Calculated properties

## trigonal Pb2VTiS8 in P-3m1, No. 164
LDA results
total magnetic moment per atom: 0.09 μ_B/atom

## monoclinic K2CP2 in C2/m, No. 12
HLE17 results
remark: doubtful
reciprocal of the direction-averaged inverse hole effective mass: 2.304 m₀

## cubic In7Te in Fm-3m, No. 225, -0.75% uniaxial deformation along [110]
r2SCAN+SOC results
remark: doubtful: the k-mesh, or the interpolation on it, may be too coarse
electronic density of states near the Fermi level (within about 0.2 eV): 0.356 states/eV per atom

## triclinic Ca10N4SeS3 in P1, No. 1
r²SCAN results
conduction-band effective mass: 0.37 m₀

## delafossite CuScO2 in R-3m, No. 166, (0001) biaxial strain, ε = +1.5%
HSE results
computed direct band gap: 3.720 eV
reciprocal of the direction-averaged inverse hole effective mass: 3.360 m₀
strain energy per atom: 3.819 meV/atom
mean biaxial stress (tension positive): 3.529 GPa
experimental value: unstrained CuScO2 (3-layer polytype, R-3m): optical gap = 3.88 eV (powder, UV-vis absorption spectra)

## rhombohedral ordered Cd0.25Hg0.75S in R3m, No. 160
Stillinger-Weber (force field) results
mean atomic volume: 25.1 Å3/atom

## CoPt2Ni in P4/mmm
GGA-PBEsol results
remark: doubtful
E_MAE (easy axis > 0): 0.921 meV/atom
magnetocrystalline anisotropy energy density (positive for an easy axis): 11.46 MJ/m³

## trigonal Pd2ZrO6 in P-31m, No. 162
MS2 results
computed direct band gap: 1.774 eV

## triclinic AgC2Se2O6F6 in P-1, No. 2, keeping the AgC2S2O6F6 lattice
rev-vdW-DF2 results
electronic density of states near the Fermi level (within about 0.4 eV): 0.165 states/eV per atom

## tetragonal ZnCdLa2As2O2 in P-4m2, No. 115
BEEF-vdW results
Voigt–Reuss–Hill shear modulus: 31.66 GPa
aggregate Young's modulus Y (VRH): 81.34 GPa
C11: 140.7 GPa
C12: 37.04 GPa
C13: 36.56 GPa

## cubic NbBaS3 in Pm-3m, No. 221, (001) biaxial strain, ε = +1%
AM05 results
computed band gap: 0.00 eV

## orthorhombic lithium cyanide in Pnma, No. 62
GGA-PBEsol results
a: 8.669 Å
cell length b: 3.657 Å
c-axis lattice parameter: 6.581 Å
crystal density: 1.049 g cm⁻³
mean distance to the closest neighbouring atom: 1.466 Å
experimental value: a = 8.73, b = 3.73, c = 6.52 Å (diffraction, on the paper's own axes), density = 1.075 g/cm³ (298 K)

## rhombohedral HgAsP in R3m, No. 160
LDA results
mean atomic volume: 22.1 Å3/atom

## In3Ga2P5 in I-4m2
LDA results
remark: doubtful: it includes the strain energy of another functional's geometry
formation energy from the elements: -0.26 eV/atom

## Ru4O5 in Cmcm
HSE12s results
mean atomic volume: 10.4 Å3/atom

## hexagonal CoAuO2 in P6_3/mmc, No. 194, -1.5% uniaxial deformation along [0001]
HSE results
remark: doubtful: two programs disagree under PBEsol
c-axis lattice parameter: 11.88 Å
shortest Au nearest-neighbour distance: 2.053 Å
longest Au–neighbour distance in the first coordination sphere: 2.053 Å

## tetragonal ordered Pd4Te0.5S0.5 in P-4, No. 81, [110]–[001] shear strain: +3%
TM results
electronic density of states near the Fermi level (within about 0.2 eV): 0.491 states/eV per atom

## trigonal AgCo2Mg6 in P-3m1, No. 164
MACE-MPA-0 (machine-learned potential) results
frequency of the lowest Γ-point optical mode (negative values denote imaginary frequencies): 66.08 cm⁻¹

## tetragonal Cu3Ag5 in P4/mmm, No. 123
PET-MAD-S 1.6 (machine-learned potential) results
K0: 98 GPa

## Cd3ZnS3Te in P3m1, at 4 GPa
r²SCAN results
computed band gap: 0.22 eV

## orthorhombic AgYSrSe3 in Cmcm, No. 63
r²SCAN results
reciprocal of the direction-averaged inverse hole effective mass: 0.479 m₀

## orthorhombic SrGe4Se4S in Immm, No. 71
LDA results
computed band gap: 0.64 eV

## tetragonal Zn2PbMg2Te5 in I-4m2, No. 119, keeping the Mg2CdZn2Te5 lattice
r²SCAN results
remark: doubtful
conduction-band effective mass: 0.37 m₀

## tetragonal Zn4FeTi5 in P4/mmm, No. 123, keeping the Zr5FeZn4 lattice
LDA results
electronic density of states near the Fermi level (within about 0.2 eV): 0.796 states/eV per atom
spin polarization near the Fermi level: 10.95 %
max. atomic spin moment ms: 1.143 Bohr magnetons
E_MAE (easy axis > 0): 0.000 meV/atom
magnetocrystalline anisotropy energy density (positive for an easy axis): 0.002 MJ/m³
M_orb for the most magnetic atomic species: 0.031 Bohr magnetons

## orthorhombic TlK2Br3 in Immm, No. 71
mBEEF results
formation energy from the elements: -1.72 eV/atom

## triclinic AlCu2BS4 in P1, No. 1
DSH results
computed band gap: 2.11 eV

## rhombohedral BiGaCdSe in R3m, No. 160
vdW-DF2 results
frequency of the lowest Γ-point optical mode (negative values denote imaginary frequencies): 29.72 cm⁻¹

## monoclinic NiPt2Ta3 in P2_1/m, No. 11
GGA-PBEsol results
crystal density: 17.25 g cm⁻³
mean distance to the closest neighbouring atom: 2.590 Å
a: 5.234 Å
cell length b: 4.191 Å
c-axis lattice parameter: 8.732 Å
lattice angle β of the conventional cell: 94.31 degrees

## Na3LaCl6 in R3
PET-OMat-S (machine-learned potential) results
mean atomic volume: 28.5 Å3/atom

## MgNbOsAl in F-43m
r²SCAN results
conduction-band effective mass: 0.31 m₀

## orthorhombic Ga2InScS6 in Imm2, No. 44
r2SCANh results
computed direct band gap: 1.141 eV

## tetragonal Ni5Co in P4/mmm, No. 123, (001) biaxial strain, ε = +1.5%
GGA-PBEsol results
a: 2.479 Å
c-axis lattice parameter: 10.27 Å
crystal density: 9.275 g cm⁻³
mean distance to the closest neighbouring atom: 2.442 Å
shortest Co nearest-neighbour distance: 2.442 Å
longest Co–neighbour distance in the first coordination sphere: 2.479 Å